First-principles data

alpha-stannous selenide
functional: RPBE
electronic dielectric constant: 12.2
observed: electronic permittivity = 16 (single crystal, along c, 295 K, far-infrared reflectance)

Y3Ga5O12 (Ia-3d)
functional: PBE0
electronic dielectric constant: 3.64
observed: electronic permittivity = 3.72 (garnet)

cubic silver orthomolybdate, on the r2SCAN+rVV10 structure
functional: DFT-r2SCAN
electronic dielectric constant: 4.93

orthorhombic germanium(II) sulfide (Pnma, no. 62)
functional: revPBE
remark: it relaxed far from the starting structure
electronic dielectric constant: 4.73
observed: electronic permittivity = 14.8 (along c)

BiMg2VO6 (Pnma, no. 62)
functional: r2SCANh
electronic dielectric constant: 3.63

Sr(NO3)2 (Pa-3)
functional: HSEsol
electronic dielectric constant: 2.43
observed: electronic permittivity = 2.46

barium zinc diphosphate (BaZnP2O7) (P-1, no. 2)
functional: DFT-PBEsol
electronic dielectric constant: 3.05

α-aluminum(III) oxide (R-3c, no. 167)
functional: DFT-HSE06
electronic dielectric constant: 3.04
observed: electronic permittivity = 3.1 (single crystal, 300 K)

scandium(III) fluoride (ScF3) (Pm-3m, no. 221)
functional: B3LYP
electronic dielectric constant: 2.03

zinc monoselenide (ZnSe)
functional: B3LYP
electronic dielectric constant: 6.23
observed: electronic permittivity = 6.1 (300 K)

ZnCr2O4 (Fd-3m)
functional: revPBE+D3
electronic dielectric constant: 5.95

chalcopyrite zinc silicon diarsenide (I-42d, no. 122), on the r2SCAN+D4 structure
functional: DFT-r2SCAN
electronic dielectric constant: 10.9
observed: electronic permittivity = 10.308 (in the basal plane)

cubic double perovskite barium yttrium tantalate
functional: revPBE+D3
electronic dielectric constant: 4.58

barium gadolinium niobate (Ba2GdNbO6) (I4/m, no. 87), on the r2SCAN+D4 structure
functional: DFT-HSE06
remark: on the structure from r²SCAN+D4
electronic dielectric constant: 4.27

inverse spinel cupric ferrite (Imma, no. 74)
functional: HSE06+D3
remark: D3 may have made this false
electronic dielectric constant: 5.47

åkermanite (dicalcium magnesium disilicate)
functional: DFT-r2SCAN
electronic dielectric constant: 2.75

cadmium(II) telluride (CdTe)
functional: HSEsol
electronic dielectric constant: 7.21
observed: electronic permittivity = 7.3

B1 lithium hydride
functional: DFT-r2SCAN
electronic dielectric constant: 3.86
observed: electronic permittivity = 3.61

diopside (CaMgSi2O6) (C2/c)
functional: r2SCAN+D3
electronic dielectric constant: 2.86

weissbergite (thallium antimony disulfide) (P-1, no. 2), on the r2SCAN+rVV10 structure
functional: DFT-HSE06
remark: on the structure from r²SCAN+rVV10
electronic dielectric constant: 8.74
observed: electronic permittivity = 10.732 (300 K, refractive index dispersion)

cobalt(II) chromite spinel
functional: PBE+D3
remark: D3 may have made this false
electronic dielectric constant: 11.3

orthorhombic I (Cmce)
functional: r2SCANh
electronic dielectric constant: 7.21

MgO (Fm-3m)
functional: r2SCAN0
electronic dielectric constant: 2.84
observed: electronic permittivity = 2.964 (cubic)

samarium scandium oxide (SmScO3) (Pnma, no. 62)
functional: B3LYP
electronic dielectric constant: 4.19